Simulation summary

We ran PET-OMat-S (machine-learned potential) on Ba$_{2}$Ag$_{2}$CoO$_{2}$Se$_{2}$ [I4/mmm] and found that its average volume per atom is 20.6 Å3/atom. In the lab, it shows a volume of 19.85 Å³/atom (298 K, diffraction).
When TaW$_{3}$V$_{4}$Ge$_{4}$ [I4mm] is calculated with MACE-MPA-0 (machine-learned potential), the highest Gamma-point phonon wavenumber of the calculated cell is 285.1 cm^-1.
We ran rVV10 on SnCl3 [C2/m] and found that its computed direct gap E$_{g}$,dir is 2.237 eV.
We ran SevenNet-l3i5+D3(BJ) (machine-learned potential) on RhAsSe [P2$_{1}$3] and found that its average volume per atom is 17.6 Å3/atom.
We ran GGA-PBEsol on As$_{2}$Te$_{5}$ [Fdd2] (remark: without LO-TO splitting) and found that its highest Γ-point phonon frequency is 211 cm^-1.
When Nb$_{6}$MoW$_{5}$ [Imm2] is calculated with PET-MAD-S 1.6 (machine-learned potential), the compression modulus is 168 GPa.
When Pd$_{2}$CuAl [I4/mmm] is calculated with PET-OMat-S (machine-learned potential), the average volume per atom is 13.9 Å3/atom.
We ran r²SCAN on Y$_{3}$AuZn$_{2}$ [P-3m1] and found that its electron-phonon resistivity at 300 K is 51.9 μΩ cm.
We ran GGA-PBEsol on CsAlSeS [Ama2] (remark: doubtful) and found that its hole conductivity effective mass (directional harmonic mean) is 2.398 m0.
When Ti2CuZn [I4/mmm] is calculated with HSE06, the mean density of states in a window of roughly ±0.2 eV centred on E$_{F}$ is 0.800 states/eV per atom and the mean Fermi velocity ⟨v$_{F}$⟩ is 4.166 10⁵ m/s.
We ran GGA-PBEsol on Zr2CoAs4 [P-4m2] (remark: without LO-TO splitting) and found that its highest Γ-point phonon frequency is 345 cm^-1.
When Co2Sn3Pb [Fmm2] (at 2 GPa) is calculated with rev-vdW-DF2, the computed band gap is 0.00 eV.